Computed values

formula & symmetry & case & functional & remark & result & experiment \\
\hline
Hf$_2$TiSe$_3$Te$_3$ & - & 2D form, in-plane strain: +1%, biaxial & PBE & - & average nearest-neighbor distance ⟨d$_{NN}$⟩ 2.703 Å; vertical height h between the lowest and highest atoms 3.506 Å; shortest center-to-vertex distance in the Se coordination polyhedron 2.588 Å; maximum distance from Se to its first-shell neighbors 2.698 Å & - \\
InGaAs2 & P3m1 & - & RPBE & - & average volume per atom 28 Å^3/atom & - \\
Mo2SSe3 & Imm2 & +2% biaxial strain in the (010) plane & rev-vdW-DF2 & - & electron effective mass 0.66 m0 & - \\
LiAg$_3$H$_4$F$_8$ & R$\bar{3}$m, no. 166 & - & LDA & doubtful & m$_h$* (harmonic average over directions) 7.391 m0 & - \\
SrSnO$_2$ & P2$_1$/m, no. 11 & - & LDA & - & softest optical mode frequency at q = 0 (negative if unstable) 56.10 cm⁻¹ & - \\
GaAl$_2$Sb$_3$ & Imm2, no. 44 & - & MACE-MPA-0 (machine-learned potential) & - & average volume per atom 30 Å^3/atom & - \\
ordered GaTe0.25Se0.25S0.5 & P3m1, no. 156 & - & PET-OMAD-S+D3(BJ) (machine-learned potential) & without LO-TO splitting & maximum zone-center phonon frequency (no LO-TO splitting) 335 cm⁻¹ & - \\
L10 AuCu & - & -1% biaxial strain parallel to (001) & PBE & doubtful: the k-mesh, or the interpolation on it, may be too coarse & unit-cell parameter a 2.871 Å; c 3.625 Å; maximum distance from Cu to its first-shell neighbors 2.871 Å; lattice strain perpendicular to the (001) planes 1.658 % & unstrained AuCu (P4/mmm): a = 2.8, c = 3.67 Å (diffraction) \\
Ga$_3$AlN$_2$As$_2$ & Cmm2, no. 35 & +2% biaxial strain parallel to (001) & PBEsol & doubtful & DOS near E$_F$ (about ±0.2 eV) 0.099 states/eV per atom & - \\
PtGe$_2$ (platinum digermanide) & Pnnm, no. 58 & - & rSCAN & - & DOS near E$_F$ (about ±0.2 eV) 0.353 states/eV per atom & - \\
orthorhombic ReMo2NbS8 & Imm2, orthorhombic & +1.5% biaxial strain in (010), no Poisson relaxation & PBE+D3(BJ) & - & strain energy E$_s$ 6.289 meV per atom; half-trace of the in-plane stress tensor (compression negative) 3.990 GPa & - \\
K$_2$TaBiO$_6$ & Amm2, no. 38 & - & r2SCAN+D3(BJ)-ATM & - & E$_{form}$ -2.1 eV/atom & - \\